Simulation summary

At the PBEsol level, a two-dimensional crystal of TlIn<sub>2</sub>I<sub>3</sub> shows a conduction band minimum below the vacuum level of 2.78 eV.

At the PBE+D3 level, the (11-20) rhombohedral BeSiP<sub>2</sub> surface [R3m] (10.8 Å film) shows a conduction band minimum below the vacuum level of 4.92 eV.

According to PBE, a sheet of In2TeSe (remark: doubtful) has a conduction band minimum below the vacuum level of 4.19 eV.

At the HSE06@PBE level, the (001) orthorhombic KNaTe surface [Pnma] (13.9 Å film) shows a conduction band minimum below the vacuum level of 1.47 eV.

According to r²SCAN, a sheet of BiInI2Br4 [P1] (2 layers) has a conduction band minimum below the vacuum level of 4.56 eV.

According to r²SCAN, the (001) monoclinic Al<sub>2</sub>Si<sub>2</sub>O<sub>7</sub> surface [C2/c] (4.4 Å film) has a conduction band minimum below the vacuum level of 1.98 eV.

Measurements on ZrO2 (phase not stated) find an electron affinity of 2.07 eV. According to r²SCAN, the (100) surface of ZrO2 [P42/nmc] (7.2 Å film) has a conduction band minimum below the vacuum level of 2.17 eV.

In the lab, Sb2Se3 (Pnma) shows an electron affinity of 4.15 eV. At the r2SCAN+D4 level, a two-dimensional crystal of rhombohedral antimony selenide (2 layers) shows a conduction band minimum below the vacuum level of 4.85 eV.

At the HSE06@PBE level, the (11-20) rhombohedral AlBN<sub>2</sub> surface [R3m] (4.3 Å film) shows a conduction band minimum below the vacuum level of 3.31 eV.

In experiments on WS2 (R3m), the electron affinity is 3.62 eV (film, 1 layer, inverse photoemission with UPS). According to PBE+D3(BJ), a two-dimensional crystal of hexagonal tungsten disulfide [P6<sub>3</sub>/mmc] (1 layer) has a conduction band minimum below the vacuum level of 3.76 eV.

At the r²SCAN level, the (100) tetragonal MgTaNbO<sub>6</sub> surface [P-42<sub>1</sub>m] (9.5 Å film) shows a conduction band minimum below the vacuum level of 5.00 eV.

At the PBE level, the (11-20) rhombohedral PbSnSSe surface [R3m] (4.3 Å film) shows a conduction band minimum below the vacuum level of 3.32 eV.

At the PBE level, the (010) surface of Ga4AlAs5 [Cm] (6.1 Å film) shows a conduction band minimum below the vacuum level of 4.74 eV.

According to HSE06, a sheet of MnBi2Te4 [R-3m] (2 layers) has a conduction band minimum below the vacuum level of 3.83 eV.

As measured, SnO2 (P42/mnm) has an electron affinity of 4.8 eV. According to PBEsol, the (0001) trigonal tin dioxide surface [P3<sub>1</sub>21] (6.3 Å film) has a conduction band minimum below the vacuum level of 6.41 eV.

At the r2SCAN+D3(BJ) level, the (100) α-cadmium sulfate surface (6.5 Å film) shows a conduction band minimum below the vacuum level of 4.29 eV.

At the HSE06 level, a sulfur dopant on a phosphorus site (SP) in a sheet of AgBiPCl (under +1% of biaxial strain in its plane, 25% S) (remark: doubtful) shows a conduction band minimum below the vacuum level of 3.82 eV.

In the lab, the (110) surface of ZnSe (F-43m) shows an electron affinity of 4.12 eV ((110) face, photoemission ionisation energy minus band gap). According to revPBE, the (110) surface of zinc-blende ZnSe [F-43m] (5.9 Å film) has a conduction band minimum below the vacuum level of 3.52 eV.

According to HSE06@PBE, the (10-10) rhombohedral K<sub>2</sub>ClBr surface [R-3m] (5.1 Å film) has a conduction band minimum below the vacuum level of 1.32 eV.

At the LDA level, the (11-20) rhombohedral magnesium silicon nitride surface [R-3m] (4.2 Å film) shows a conduction band minimum below the vacuum level of 3.75 eV.

As measured, Ta2O5 (phase not stated) has an electron affinity of 3.2 eV. At the PBEsol level, the (010) orthorhombic tantalum pentoxide surface [Cmmm] (6.5 Å film) shows a conduction band minimum below the vacuum level of 3.79 eV.

At the PBE level, the (11-20) rhombohedral In<sub>2</sub>Ga<sub>2</sub>AlAs<sub>5</sub> surface [R3m] (4.2 Å film) shows a conduction band minimum below the vacuum level of 3.66 eV.

According to PBEsol, the (010) orthorhombic Mg<sub>2</sub>CdO<sub>3</sub> surface [Immm] (8.9 Å film) has a conduction band minimum below the vacuum level of 3.19 eV.

According to PBE+D4, a sheet of Bi3SbTe6 [Cm] (2 layers) (remark: doubtful) has a conduction band minimum below the vacuum level of 4.43 eV.

At the PBEsol level, the (010) surface of Cu2ClBr [Pmc21] (13.2 Å film) shows a conduction band minimum below the vacuum level of 4.19 eV.

At the HSE06@PBE level, a two-dimensional crystal of indium(I) chloride shows a conduction band minimum below the vacuum level of 2.29 eV.

At the r²SCAN level, the (010) surface of LiInSe2 [Pna21] (12.6 Å film) shows a conduction band minimum below the vacuum level of 4.00 eV.

At the HSE06 level, a neutral selenium monovacancy (VSe) (site 2 of 3) in a sheet of ZrSSe (24-atom cell) (remark: doubtful: the k-mesh, or the interpolation on it, may be too coarse) shows a conduction band minimum below the vacuum level of 4.73 eV.

According to PBEsol, the (001) orthorhombic MgNb<sub>2</sub>O<sub>5</sub> surface [Cmcm] (4.9 Å film) has a conduction band minimum below the vacuum level of 3.84 eV.

According to PBEsol+D3, a two-dimensional crystal of AlGa<sub>3</sub>Te<sub>2</sub>SeS (remark: doubtful) has a conduction band minimum below the vacuum level of 4.12 eV.

At the PBE level, the (110) orthorhombic HfPtS<sub>2</sub>Se<sub>2</sub> surface [Imm2] (5.3 Å film) shows a conduction band minimum below the vacuum level of 5.27 eV.

In experiments on InAs (zincblende, F-43m), the electron affinity is 4.9 eV (298 K). At the LDA level, the (11-20) surface of wurtzite InAs [P63mc] (4.4 Å film) shows a conduction band minimum below the vacuum level of 3.68 eV.